[PET-OMat-S (machine-learned potential)] MgTi2C in R3m (remark: without LO-TO splitting): ω_max(Γ) = 643 cm^-1
[PET-OMat-S (machine-learned potential)] BaMgIn2Ge in Imm2 (remark: without LO-TO splitting): ω_max(Γ) = 194 cm^-1
[r²SCAN] MgLuAlO4 in Imma, +2% uniaxial strain along [010] (remark: without LO-TO splitting): ω_max(Γ) = 673 cm^-1
[LDA] Pb2MgSnSe4 in P2/m, +2.25% uniaxial strain along [010] (remark: without LO-TO splitting): ω_max(Γ) = 189 cm^-1
[MACE-MPA-0 (machine-learned potential)] MnAu4 in I4/m (remark: without LO-TO splitting): ω_max(Γ) = 142 cm^-1
[HSE06+D3] copper(I) dicyanamide in Cmcm, -1% biaxial strain in the (010) plane (remark: without LO-TO splitting): ω_max(Γ) = 2493 cm^-1; vs experiment: unstrained CuC2N3 (Cmcm): highest zone-centre phonon = 2294 cm⁻¹ (powder, Raman and infrared spectroscopy)
[LDA] potassium lithium tungstate in I-4 (remark: doubtful: it relaxed to a cell whose proportions differ from the given one's by over 8%; without LO-TO splitting): ω_max(Γ) = 952 cm^-1
[HSE06] Ca2InIO6 in R3 (remark: without LO-TO splitting): ω_max(Γ) = 707 cm^-1